Q: What does r2SCAN give for Cs20Li2Cu8TiNb8MoTe40 [No. 5]?
A: The shear modulus is 5 GPa and the Young's modulus is 14 GPa.

Q: What does r2SCAN, harmonic give for FeCo2Si6 [P-3m1]?
A: The lowest optical phonon at Γ (negative if imaginary) by r2SCAN is 96 cm⁻¹, the highest phonon at Γ without the LO shift by r2SCAN is 384 cm⁻¹, the lowest phonon among the waves that double the cell (negative if imaginary) by r2SCAN is 58 cm⁻¹, the most imaginary phonon (negative, or 0 if there is none) by r2SCAN is 0 cm⁻¹, the top of the phonon spectrum by r2SCAN is 401 cm⁻¹ and the mean phonon frequency by r2SCAN is 276 cm⁻¹.

Task: estimate the r2SCAN result for Y3NiPd [No. 58] (remark: the magnetic order is undecided).
Answer: largest atomic moment 0.05 μB, magnetisation 0.03 T, size of the spin polarisation at Fermi level 13 % and lead of parallel spins over the best other order 3 meV per magnetic atom

Q: What does r2SCAN+rVV10 give for CuIrTe2(101) surface [No. 58]?
A: The work function is 4.83 eV.

Task: estimate the r2SCANh result for Be15Sc2Ge15N32 [No. 1].
Answer: magnetic moment 0.00 μB per atom

Q: What does band alignment (HSE06, as a correction to r2SCAN) give for CaZr2O5(110) surface [No. 63] (against: GaAs)?
A: The barrier for electrons from GaAs by HSE06 is 2.97 eV, the barrier for holes from GaAs by HSE06 is 1.65 eV and the limiting barrier from GaAs by HSE06 at the most stable face is 1.65 eV.

Q: What does HSE06 give for zincblende carborundum?
A: The volume is 10.3 Å³ per atom.
In the lab, it shows a volume of 10.35 Å³/atom (diffraction).

Task: estimate the HSE06 result for AsI3 [R-3].
Answer: calculated band gap 2.83 eV
When it is measured, the band gap is 2.54 eV (single crystal, linear extrapolation to 0 K).